Measurements on Cu2SnS3 (Cc) find an ionisation energy of 5.18 eV (powder, photoemission yield spectroscopy). Calculations on the (010) surface of Cu2SnS3 (Cc) (5.7 Å film) with SCAN yield an ionization potential of 5.07 eV.
In the lab, SiO2 (amorphous) shows an ionisation energy of 9.4 eV. With LDA, we obtain for the (100) surface of SiO2 (Pna21) (5.1 Å film) an ionization potential of 8.70 eV.
With r2SCAN+D3(BJ), we obtain for a two-dimensional crystal of Br1 P1 Ti1 (P3m1) (2-layer-thick film) (remark: doubtful) an ionization potential of 5.15 eV.
With r²SCAN, we obtain for the (10-10) surface of AlInO3 (P63/mmc) (5.7 Å film) an ionization potential of 6.21 eV.
Calculations on a sheet of BiSbSeTe2 (R3m) (3 layers) with optB86b-vdW (remark: doubtful) yield an ionization potential of 4.92 eV.
With r²SCAN, we obtain for a (11-20) slab of Ga1 Lu1 O3 (R3c) (8.1-Å-thick slab) an ionization potential of 6.65 eV.
With r2SCAN+D3(BJ), we obtain for a (11-20) slab of Mg1 N2 Sn1 (R3m) (3.4-Å-thick slab) an ionization potential of 5.56 eV.
With HSE06, we obtain for a (11-20) slab of Mg2 N2 Sr1 (P-3m1) (7.3-Å-thick slab) an ionization potential of 3.89 eV.
Calculations on a (100) slab of Al3 Ga2 In1 Sb6 (C2) (6.7-Å-thick slab) with PBE yield an ionization potential of 4.92 eV.
With HSE06@PBE, we obtain for the (110) surface of CsKTe3 (Cmc21) (13.9 Å film) an ionization potential of 4.78 eV.
Calculations on a sheet of InS (C2/m) (2 layers) with LDA yield an ionization potential of 5.93 eV.
Calculations on a two-dimensional crystal of Sb2 Se2 Te1 (R3m) (1-layer) with vdW-DF-cx (remark: doubtful) yield an ionization potential of 5.57 eV.
Calculations on a two-dimensional crystal of Ge1 Sb2 Te4 with HSE06 yield an ionization potential of 4.97 eV.
With PBEsol, we obtain for a (010) slab of ordered AlP0.75As0.25 (Cm) (9.8-Å-thick slab) an ionization potential of 5.61 eV.
Calculations on a sheet of Hf4Se3S5 (Cm) (1 layer) with PBE+D3(BJ) yield an ionization potential of 5.87 eV.
With PBE, we obtain for the (110) surface of rutile MgF2 (P42/mnm) (13.1 Å film) an ionization potential of 8.91 eV.
Calculations on the (110) surface of rock-salt SrTe (Fm-3m) (9.5 Å film) with WC yield an ionization potential of 3.97 eV.
As measured, the (110) surface of ZnSe (F-43m) has an ionisation energy of 6.82 eV ((110) face). With PBE, we obtain for a (110) slab of zinc blende ZnSe (10.0-Å-thick slab) an ionization potential of 5.64 eV.
With PBEsol+D3(BJ), we obtain for a (11-20) slab of Cd1 Mg1 O4 Zn2 (P3m1) (6.7-Å-thick slab) an ionization potential of 5.87 eV.
With WC, we obtain for a (11-20) slab of ordered KCl0.5I0.5 (R-3m) (4.5-Å-thick slab) an ionization potential of 5.31 eV.
Calculations on a (001) slab of Bi1 S2 (C2/m) (22.0-Å-thick slab) with PW91 yield an ionization potential of 5.15 eV.
With r²SCAN, we obtain for a (10-10) slab of Pt1 Sn3 Te8 (P-3m1) (3.7-Å-thick slab) an ionization potential of 4.73 eV.
With PBEsol, we obtain for the (11-20) surface of InBAs2 (R3m) (5.7 Å film) an ionization potential of 4.29 eV.
Calculations on a (100) slab of ordered InSb0.5As0.5 (P-4m2) (11.4-Å-thick slab) with PBE yield an ionization potential of 4.58 eV.
With PBEsol, we obtain for a (010) slab of O1 S1 Zn2 (Cm) (10.4-Å-thick slab) an ionization potential of 6.16 eV.
Calculations on a (110) slab of vacancy-ordered double perovskite Cs2SnCl6 (7.3-Å-thick slab) with PBEsol yield an ionization potential of 7.19 eV.
As measured, GaSe (phase not stated) has an ionisation energy of 5.4 eV. With HSE06@PBE, we obtain for a two-dimensional crystal of 4H-GaSe (2-layer-thick film) an ionization potential of 5.85 eV.
Calculations on a (11-20) slab of ordered PbS0.5Se0.5 (R-3m) (8.5-Å-thick slab) with PW91 yield an ionization potential of 4.67 eV.
Calculations on a (110) slab of H1 K1 S1 (P2_1/m) (9.5-Å-thick slab) with PBE+D3(BJ) yield an ionization potential of 4.60 eV.
When GaSb (F-43m) is measured, the ionisation energy is 4.8 eV (photoemission threshold). Calculations on the (11-20) surface of wurtzite GaSb (P63mc) (8.6 Å film) with revPBE yield an ionization potential of 4.69 eV.
With vdW-DF2, we obtain for a two-dimensional crystal of Hf1 S3 an ionization potential of 6.21 eV.
With rSCAN, we obtain for a (100) slab of Hf1 O2 (Pca2_1) (7.8-Å-thick slab) an ionization potential of 7.52 eV.